GeSnO₄ (No. 186) / PBE / volume 25.2 Å³/atom
In₂Te₅ (No. 87), +2.25% uniaxial deformation along [001] / CHGNet 0.3.0 (machine-learned potential) / volume 37.3 Å³/atom [experimental value: unstrained In2Te5 (C2/c): volume 35.19 Å³/atom (diffraction)]
In₂PAs (No. 115), pressurized to 0.5 GPa / PBEsol / volume 26.4 Å³/atom
HfTa3O8 (C2/m) / r²SCAN / density 9.822 g/cm³ / mean distance to the nearest neighbour 2.024 Å / lattice constant a 9.833 Å / lattice constant b 5.972 Å / lattice constant c 4.891 Å / β of the conventional cell 90.61 °